Q: What does PBE give for tetragonal PdAu (P4/nmm, no. 129)?
A: The volume per atom is 17 Å³/atom.

Task: estimate the PBE result for B1 barium sulphide.
Answer: unit-cell edge length a 6.443 Å, crystallographic density Dx 4.206 g/cc, ⟨dNN⟩ 3.222 Å and minimum atomic pair distance r_min 3.222 Å
Measurements on it find a = 6.37 Å (rocksalt, 298 K) and a density of 4.3 g/cm³ (cubic, 293 K).

Task: estimate the HSE06@PBE result for hexagonal ZrSiC₂ (P6₃mc, no. 186).
Answer: theoretical lowest direct bandgap 1.413 eV

Task: estimate the HSE06 result for the (010) surface plane of orthorhombic copper silver sulfide (AgCuS) (Cmcm, no. 63) (slab thickness = 13.4 Å).
Answer: electron affinity 4.2 eV

Q: What does LDA give for the orthorhombic ordered PtGe₀.₅Si₀.₅(010) surface (Pmc2₁, no. 26) (slab thickness = 18.0 Å)?
A: The WF is 4.9 eV.

Q: What does LDA (VWN) give for the tetragonal Hf₂MnCo(110) surface (P4/mmm, no. 123) (slab thickness = 8.8 Å) (remark: doubtful)?
A: The density of states within about 0.2 eV of the Fermi energy is 1.230 states/eV per atom.

Task: estimate the LDA result for orthorhombic Sr₃LaSi₈ (C222, no. 21).
Answer: crystallographic density Dx 4.059 g/cc, ⟨dNN⟩ 2.577 Å, unit-cell edge length a 6.145 Å, unit-cell parameter b 13.57 Å, length of lattice vector c 6.149 Å and mean bond length at the Sr site for 12-fold coordination 3.231 Å

Q: What does LDA give for trigonal ordered Ga₀.₅Al₀.₅Bi (P3m1, no. 156)?
A: The density of states within about 0.4 eV of the Fermi energy is 0.077 states/eV per atom.

Q: What does PBEsol give for monoclinic MgHg₂Zn₃O₆ (C2, no. 5)?
A: The minimum atomic pair distance r_min is 1.975 Å.

Q: What does PBE0@PBE give for the chalcopyrite AGS(110) surface (I4̄2d, no. 122) (slab thickness = 4.1 Å)?
A: The theoretical band gap is 4.3 eV.
Experimentally, bulk AgGaS2 (I-42d) has a band gap of 2.67 eV (powder, UV-visible diffuse reflectance).

Task: estimate the r²SCAN result for the CaC2-type barium dioxide(001) surface (slab thickness = 16.9 Å).
Answer: ⟨dNN⟩ 1.887 Å, height difference between the highest and lowest nuclei in the film 15.23 Å and minimum atomic pair distance r_min 1.491 Å

Task: estimate the HSE03 result for β-thorium(IV) chloride.
Answer: theoretical band gap 5.1 eV